Computed values

Compound & Space group & System & Functional & Remark & Result & experiment \\
\hline
parascandolaite (MgKF$_{3}$) & - & - & vdW-DF-cx & - & polycrystalline shear modulus G 46.5 GPa; polycrystalline elastic modulus E 113 GPa; aggregate Poisson's ratio 0.219; second-order elastic constant C$_{11}$ 130 GPa; second-order elastic constant C$_{12}$ 35.9 GPa; second-order elastic constant C$_{13}$ 35.9 GPa & shear modulus 48.8 GPa, Poisson's ratio 0.233 (perovskite, single crystal, 293 K, Hill average of single-crystal constants, ultrasonic pulse), C11 138.5 GPa (298 K, ultrasonic pulse superposition), C12 43.6 GPa \\
Rh$_{3}$Ce & Pm$\bar{3}$m, cubic & - & r2SCANh & - & total magnetic moment per atom 0.00 μ_B/atom & - \\
SnBa$_{2}$CsS$_{4}$Cl & P2$_{1}$/c, monoclinic & geometry optimized at the r²SCAN+rVV10 level & HSE06 with spin-orbit coupling & - & computed VBM–CBM gap 3.73 eV & SnBa2CsS4Cl (α, monoclinic): band gap 2.6 eV \\
Pb$_{3}$B$_{3}$O$_{10}$N & Pnma, orthorhombic & - & BEEF-vdW & - & volume per atom 14.8 Å³ per atom & volume 13.46 Å³/atom (293 K, diffraction) \\
Ag$_{2}$GeS$_{3}$ & Cmc2$_{1}$, orthorhombic & - & PBE & - & cell length a 11.973 Å; unit-cell parameter b 7.056 Å; c lattice constant 6.547 Å & a = 11.79, b = 7.075, c = 6.342 Å (powder XRD refinement, on the paper's own axes) \\
Fe$_{2}$SiO$_{4}$ olivine & - & - & r2SCAN+U & - & cell length a 10.502 Å; unit-cell parameter b 6.102 Å; c lattice constant 4.832 Å & a = 10.47, b = 6.086, c = 4.818 Å (296 K, diffraction, on the paper's own axes) \\
SnTiRh$_{2}$ & I4/mmm, tetragonal & - & r2SCAN+rVV10, corrected for spin-orbit coupling & - & E$_{form}$ -0.80 eV atom⁻¹ & - \\
Ta$_{2}$Mn$_{3}$O$_{8}$ & I4$_{1}$/a, tetragonal & - & HSE06 & in its own antiferromagnetic order & total magnetic moment per atom 0.00 μ_B/atom & - \\
trirutile Ta$_{2}$ZnO$_{6}$ & - & - & HSE06 & - & E$_{form}$ -2.64 eV atom⁻¹ & - \\
LaRu4Sb12 & Im-3 & - & revPBE & - & B$_{0}$ 90 GPa & bulk modulus 98 GPa (filled skutterudite) \\
OsSe2 & Pa-3 & - & vdW-DF-cx & - & E$_{form}$ -0.21 eV atom⁻¹ & formation enthalpy -120.1 kJ/mol (cubic, 298 K) \\
scheelite-type WBaO$_{4}$ & - & - & PBEsol & - & volume per atom 16.4 Å³ per atom & - \\